DFT results

* ordered Zr0.5Ti0.5O2 (space group I-4m2): HSE06 calculated band-gap energy 3.7 eV; vs measured: Zr0.5Ti0.5O2 (alloy, Pbcn): band gap 3.65 eV (diffuse reflectance at room temperature)